Simulation summary

When As substituting for S in MgIn2S4 (I41/amd) (1 in 16) is calculated with PBEsol, the lattice constant a is 7.592 Å, the lattice constant c is 10.91 Å, the mean distance from the doped site to its 4 nearest neighbours is 2.669 Å and the change in volume per atom is 1.076 %. We ran PBEsol on ordered Ga0.6Al0.4N (Cm, #8) and found that its lattice constant a is 10.44 Å, its lattice constant b is 3.149 Å, its lattice constant c is 7.709 Å and its β of the conventional cell is 119.5 °. We ran PBEsol on iodine incorporated on the selenium sublattice (ISe) in manganese selenide (MnSe) (R-3m, #166) (substitution level 1/14) and found that its lattice constant a is 3.755 Å, its lattice constant c is 9.223 Å, its mean distance from the doped site to its 6 nearest neighbours is 2.944 Å and its change in volume per atom is 0.990 %. We ran LDA on Si2CGe (R3m, #160) and found that its lattice constant a is 3.325 Å, its lattice constant c is 18.10 Å, its density is 4.048 g/cm³, its mean distance to the nearest neighbour is 2.016 Å and its shortest distance between two atoms is 1.895 Å. We ran r2SCAN on tin incorporated on the tungsten sublattice (Sn_{W}) (site 1 of 2) in W2VN3 (Amm2, #38) (x_Sn = 25%) and found that its lattice constant a is 2.852 Å, its lattice constant b is 2.866 Å, its lattice constant c is 14.81 Å, its mean distance from the doped site to its 6 nearest neighbours is 2.244 Å and its change in volume per atom is 4.358 %. We ran PBEsol on ZnMgSSe (P3m1, #156) and found that its lattice constant a is 4.002 Å and its lattice constant c is 6.499 Å. We ran PBE+D3(BJ) on In substituting for Mo (next to 4 S and 2 Se) in Mo2S3Se (P-1) (1 in 8) and found that its lattice constant a is 3.221 Å, its lattice constant b is 5.649 Å, its lattice constant c is 12.57 Å, its mean distance from the doped site to its 6 nearest neighbours is 2.592 Å and its change in volume per atom is 3.194 %. We ran PBE on a two-dimensional structure of Bi2Se2Te and found that its lattice constant a is 4.269 Å, its lattice constant b is 7.392 Å, its mean distance to the nearest neighbour is 2.964 Å, its height between the outermost atoms is 7.299 Å and its mean distance from Bi to its 6 nearest neighbours is 3.077 Å. We ran r2SCAN on MoTaTi2C4 (Cm, #8) and found that its lattice constant a is 5.361 Å, its lattice constant b is 3.094 Å, its lattice constant c is 10.26 Å, its density is 8.336 g/cm³, its mean distance to the nearest neighbour is 2.183 Å and its mean distance from Mo to its 6 nearest neighbours is 2.190 Å. In experiments on FeNi (tetrataenite, P4/mmm), the density is 8.28 g/cm³. When FeNi (C2/m, #12) is calculated with PBE, the lattice constant a is 8.332 Å, the lattice constant b is 2.518 Å, the lattice constant c is 4.393 Å, the density is 8.383 g/cm³, the mean distance to the nearest neighbour is 2.460 Å and the β of the conventional cell is 100.1 °. Measurements on Cu3BiSe2O8Cl (Pmmn) find a = 6.354, b = 9.63, c = 7.22 Å (diffraction, on the paper's own axes). When Cu3BiSe2O8Cl (Pmmn) is calculated with PBE+D3(BJ), the lattice constant a is 6.373 Å, the lattice constant b is 9.712 Å and the lattice constant c is 7.214 Å. When tin incorporated on the indium sublattice (SnIn) in GaInSbAs (R3m, #160) (substitution level 1/7) is calculated with r2SCAN, the lattice constant a is 4.347 Å, the lattice constant c is 21.40 Å, the mean distance from the doped site to its 4 nearest neighbours is 2.742 Å and the change in volume per atom is 0.860 %. We ran PBE+D3(BJ) on ordered Mg0.5Zn0.5Cl2 (C2/m, #12) and found that its lattice constant a is 11.92 Å, its lattice constant b is 3.588 Å, its lattice constant c is 6.209 Å, its density is 2.940 g/cm³, its mean distance to the nearest neighbour is 2.480 Å and its β of the conventional cell is 99.97 °. We ran PBEsol on tin incorporated on the antimony sublattice (SnSb) in CuAu-ordered GaAs0.5Sb0.5 (x_Sn = 25%) and found that its lattice constant a is 4.147 Å, its lattice constant c is 5.937 Å, its mean distance from the doped site to its 4 nearest neighbours is 2.583 Å and its change in volume per atom is -0.163 %. We ran PBE on Zn3SSe2 (P3m1, #156) and found that its lattice constant a is 3.988 Å and its lattice constant c is 9.775 Å. We ran r2SCAN on W substituting for Nb in Hf2Ti2NbN5 (R3m) (1 in 4) and found that its lattice constant a is 3.107 Å, its lattice constant c is 38.00 Å, its mean distance from the doped site to its 6 nearest neighbours is 2.221 Å and its change in volume per atom is -0.324 %. We ran PBE on indium incorporated on the zinc sublattice (InZn) (site 2 of 3) in ZnBeO2 (P3m1, #156) (x_In = 16.7%) and found that its lattice constant a is 2.993 Å, its lattice constant c is 15.29 Å, its mean distance from the doped site to its 4 nearest neighbours is 2.191 Å and its change in volume per atom is 3.285 %. When iridium incorporated on the platinum sublattice (IrPt) in pyrite-type platinum diarsenide (substitution level 1/8) is calculated with r2SCAN, the lattice constant a is 6.002 Å, the mean distance from the doped site to its 6 nearest neighbours is 2.471 Å and the change in volume per atom is -0.298 %. We ran PBEsol on niobium incorporated on the molybdenum sublattice (NbMo) in ordered W0.5Mo0.5C (Pmm2, #25) (x_Nb = 25%) and found that its lattice constant a is 2.824 Å, its lattice constant b is 2.908 Å, its lattice constant c is 5.045 Å, its mean distance from the doped site to its 6 nearest neighbours is 2.225 Å and its change in volume per atom is 1.334 %. When niobium incorporated on the tantalum sublattice (Nb_{Ta}) (3-fold site) in VTaH (Cm, #8) (x_Nb = 12.5%) is calculated with PBEsol, the lattice constant a is 9.116 Å, the lattice constant b is 6.399 Å, the lattice constant c is 6.282 Å, the mean distance from the doped site to its 3 nearest neighbours is 2.051 Å and the change in volume per atom is -0.061 %. When TaWMo2Se8 (P3m1) is calculated with PBE+D3(BJ), the lattice constant a is 3.317 Å and the lattice constant c is 25.38 Å. We ran PBEsol on Si2GeSn (P-4m2) (under +2% of biaxial strain in the (001) plane) and found that its lattice constant a is 4.156 Å and its lattice constant c is 5.699 Å. When Sn substituting for Ga in GaAlO3 (R32) (1 in 8) is calculated with PBEsol, the lattice constant a is 4.953 Å, the lattice constant c is 13.30 Å, the mean distance from the doped site to its 6 nearest neighbours is 2.160 Å and the change in volume per atom is 2.978 %. Experiment gives SnSe (Fm-3m) a = 5.99 Å (NaCl type, 298 K). We ran PBEsol on rock-salt SnSe (Fm-3m) and found that its lattice constant a is 5.947 Å.